Calculated properties

formula  symmetry  case  theory  volume per atom [A^3/atom]  experimental value
AgInSn2  P4/mmm  -  r²SCAN  24.3  -
Sr2Ir2GaGe  P4mm, No. 99  -  LDA  21.7  -
Ba3Ti2S6  I4/mmm, No. 139  -  MACE-MPA-0 (machine-learned potential)  26.0  -
Mg2In2S2Se3  P-3m1, No. 164  -  r2SCAN+D3(BJ)  24.2  -
KB3S5  P1  -  MACE-MPA-0 (machine-learned potential)  21.6  -
La3In2  Immm, No. 71  -  PET-OMat-S (machine-learned potential)  32.6  -
Ta2Mn  I4/mcm  -  MACE-MPA-0 (machine-learned potential)  16.0  -
Ga5N2P3  Imm2, No. 44  -  r²SCAN  16.3  -
ZrCuPdAu  Pmmm, No. 47  -  r²SCAN  16.6  -
3C-Ag  -  -2% uniaxial strain along [110]  r²SCAN  17.2  unstrained Ag (Fm-3m): volume = 16.87 Å³/atom (diffraction)
LaCu2Zn2  I4/mmm, No. 139  -  PET-OMAD-S (machine-learned potential)  17.6  -
Sc2Ir  I4/mmm  -  GGA-PBEsol  19.5  -
RbNaCdTe2  I-4m2  -  r²SCAN  35.2  -
InGaZnO4  R3m, No. 160  -1% biaxial strain in the (0001) plane  SevenNet-0 (machine-learned potential)  12.0  -
BeZn2S2Se  I-4m2, No. 119  -  SOGGA  18.2  -
VSnS2Se2  P-3m1, No. 164  +1% biaxial strain in the (0001) plane  HSE06+D3(BJ)  20.9  -
zircon-type ZrSiO4  -  -  GGA-PBEsol  10.9  volume = 10.95 Å³/atom (diffraction)
wurtzite ZnTe  P63mc  at 0.5 GPa  Stillinger-Weber (force field)  28.1  ZnTe (P63mc) at ambient pressure: volume = 27.59 Å³/atom (diffraction)
Sr4Sc4In3Ga  I4mm  -2% uniaxial strain along [110]  r²SCAN  31.2  -
ordered Cd0.5Zn0.5SnAs2  I-4, No. 82  at 6 GPa  GGA-PBEsol  24.3  -
LaSrMgIn  F-43m  -  GGA-PBEsol  31.1  -
BaBeSbH  P3m1, No. 156  -  AM05  20.6  -
ordered BeS0.5Se0.5  P-4m2, No. 115  -  r²SCAN  15.8  -
Fe3GaSi2  P6/mmm, No. 191  -0.8% biaxial strain in the (0001) plane  HSE  13.9  -
TaPt5  Cmmm  at 8 GPa  HSE  15.0  -
B5P3AsSb  R3m, No. 160  -  r²SCAN  13.3  -
SrCuSi  P4/nmm, No. 129  -  r²SCAN  21.6  -
B7P2As3Sb2  R3m, No. 160  -  GAM  14.2  -
AlB2-type MgB2  -  -  r²SCAN  9.6  volume = 9.68 Å³/atom (diffraction)
Cu2ZnSiSe4  I-42m, No. 121  -  GGA-PBEsol  20.7  -
SrAuCuSi2  I-4m2, No. 119  +1.6% uniaxial strain along [001]  MS0  18.4  -
ordered Cd0.2Zn0.8Te  P3m1, No. 156  -1% biaxial strain in the (0001) plane  r2SCAN+rVV10  28.9  -